Calculated properties

Formula, Space group, Case, Method, Remark, Result, experiment
CO2, P42/mnm, -, HSE06+D3, doubtful, hole mass (harmonic mean over directions) 2.933 m_e, -
Nb3Au2, I4/mmm, -1.5% uniaxial strain along [001], GGA-PBEsol, -, "density of states within about 0.2 eV of the Fermi level 0.653 states/eV per atom; energy relative to the unstrained cell 2.543 meV/atom; uniaxial stress, positive in tension -3.187 GPa", -
Sc2FeRu3C2P2, Cm, -0.8% biaxial strain in the (100) plane, GGA-PBEsol, -, computed band gap 0.00 eV, -
Pb2TiSnO6, Fm-3m, -, GGA-PBEsol, without LO-TO splitting, top optical phonon 798 cm-1, -
WC-type MoN, -, -, r²SCAN, -, elastic constant C13 238.1 GPa; elastic constant C33 754.8 GPa; elastic constant C44 128.1 GPa; Poisson's ratio (Hill average) 0.290; longitudinal speed of sound in a polycrystal 8.225 km/s; transverse speed of sound in a polycrystal 4.476 km/s, -
La3Y2AlO9, P3m1, on the lattice of La3Y2ScO9, M11, -, computed smallest direct gap 9.572 eV, -
Cs2HfO3, Cmce, -, HSE, -, computed band gap 4.91 eV, -
β-MoSi2, P6222, -1.5% uniaxial strain along [11-20], PET-MAD-S 1.6 (machine-learned potential), -, volume 13.1 Å³/atom, unstrained MoSi2 (I4/mmm): volume = 13.42 Å³/atom (diffraction)
Cd2SnPbP3Bi, P1, -, r²SCAN, -, density 6.117 g/cm³; mean distance to the nearest neighbour 2.606 Å; lattice constant a 6.093 Å; lattice constant b 6.228 Å; lattice constant c 7.470 Å; mean distance from the Bi site to its 4 nearest neighbours 2.891 Å, -
CdSnO2, Pmn21, +0.75% uniaxial strain along [010], r2SCAN+rVV10, -, longest distance from Sn to its first shell of neighbours 2.167 Å; mean transverse strain -0.103 %, -
K2PtBr6, P4/mnc, +2.25% biaxial strain in the (001) plane, GGA-PBEsol, -, "energy relative to the unstrained cell 1.263 meV/atom; mean in-plane stress, positive in tension 0.318 GPa", -
MnGa2SbO8, Cmmm, at 15 GPa, r2SCAN+rVV10, -, computed band gap 0.00 eV, -